DFT results

[optPBE-vdW] SrMg₇Al₅ [Cm, No. 8], neutral magnesium monovacancy (next to 5 Al, 5 Mg and 2 Sr), 26-atom cell: density of states within about 0.4 eV of the Fermi level = 0.418 states/eV per atom
[HISS] Ba₂AuSb [P4/mmm, No. 123]: bulk modulus = 33 GPa
[optB86b-vdW] SbAsTe₃ [C2/m, No. 12], two-dimensional crystal, 1 layer: electron affinity = 4.41 eV
[r2SCAN] Ga₆AlN₃P₄ [R3m, No. 160], neutral phosphorus monovacancy (site 1 of 4), 42-atom cell, from the pure elements: formation energy = 2.47 eV
[r2SCAN] TaCo [P2₁/m, No. 11]: volume = 14.1 Å³/atom
[HSE06] chalcopyrite CuGaS₂, substitutional cadmium on the gallium site, 1 in 8 (remark: doubtful: a missing or small moment may come from starting with too little spin, or none): computed widest gap near the Fermi level = 2.100 eV, computed gap between filled and empty levels = 0.000 eV; vs experimental value: undoped CuGaS2 (I-42d): band gap 2.47 eV (295 K, E0(A) transition)
[r2SCAN] MgNbPd₆ [P4/mmm, No. 123]: lattice constant a = 3.944 Å, lattice constant c = 7.828 Å
[PBEsol] Ni₇Sn [Fm3̄m, No. 225], substitutional cobalt on the nickel site (next to 12 Ni), 1 in 28: density of states within about 0.4 eV of the Fermi level = 1.302 states/eV per atom, spin polarisation near the Fermi level = -39.68 %, net spin moment of the cell = 11.44 μB, largest spin moment on one atom = 1.893 μB
[r2SCAN] Ti₂WMoTe₈ [P6̄m2, No. 187], neutral molybdenum monovacancy, 48-atom cell, from the pure elements (remark: doubtful: it includes the strain energy of another functional's geometry): formation energy = 3.29 eV
[HSE06] La₃PdSn₃Ge₂ [P6̄2m, No. 189]: computed band gap = 0.00 eV
[r2SCAN] SrAl4O7 [C2/c], H substituting for O (site 1 of 4), 1 in 28: lattice constant a = 13.05 Å, lattice constant b = 9.106 Å, lattice constant c = 5.546 Å, mean distance from the doped site to its 2 nearest neighbours = 1.765 Å, change in volume per atom = 1.008 %
[HSE06] KMnF₃ [P2₁/m, No. 11] (remark: not the ground state): largest spin moment on one atom = 4.455 μB; vs experimental value: KMnF3 (Pnma): ordered moment 4.8 μB (for Mn, 10 K, neutron powder diffraction)
[r2SCAN] Hf3Zr2TaN6 [P3m1], neutral Hf-on-Zr antisite (site 2 of 2), 48-atom cell: mean outward shift of the defect site's first shell of neighbours = -0.021 Å, largest shift of a host atom = 0.021 Å
[PBEsol] NbNiAl₂ (110) surface [P4/mmm, No. 123], 8.0 Å film: density of states within about 0.2 eV of the Fermi level = 0.542 states/eV per atom
[r2SCAN] YPd₄Sb₂ (001) surface [P4₂/mnm, No. 136], 10.8 Å film: surface energy = 1.21 J/m2
[HSE06] Ca₂Cu₂PAs (112̄0) surface [P6̄m2, No. 187], 6.1 Å film: ionization energy = 4.51 eV
[LDA] Hf₂Sn₂S₃Se₅ [P3m1, No. 156], substitutional bismuth on the selenium site (site 3 of 5), 1 in 15 (remark: doubtful: it includes the strain energy of another functional's geometry): substitution energy = 2.67 eV
[r2SCAN] ScBr3, Se substituting for Br in a sheet, 4.17% Se: ionization energy = 7.19 eV
[HLE17] chalcopyrite CuGaSe₂ [I4̄2d, No. 122], substitutional molybdenum on the gallium site, 25% Mo: computed gap between filled and empty levels = 0.000 eV
[r2SCAN] IrPt₃ (311) surface [Pm3̄m, No. 221], 11.7 Å film: surface energy = 2.15 J/m2
[PBEsol] Fe₃Si [Fm3̄m, No. 225], substitutional indium on the silicon site, 1 in 8: density of states within about 0.4 eV of the Fermi level = 0.924 states/eV per atom, spin polarisation near the Fermi level = 9.42 %, largest spin moment on one atom = 2.547 μB
[r2SCAN+rVV10] LiTl₂TiCl₆ [R3̄, No. 148] (remark: doubtful: the run may have ended in a false, metastable or unconverged electronic or spin state): density of states within about 0.2 eV of the Fermi level = 0.500 states/eV per atom
[HSE06] Mo12PtSi3 [Pmmm], neutral Mo vacancy (site 5 of 5), 32-atom cell: density of states within about 0.4 eV of the Fermi level = 0.459 states/eV per atom
[r2SCAN+D3(BJ)] BaLaAgS₃ [P2₁/m, No. 11], neutral sulfur-on-silver antisite, 24-atom cell: net spin moment of the cell = 1 μB, largest spin moment on one atom = 0.235 μB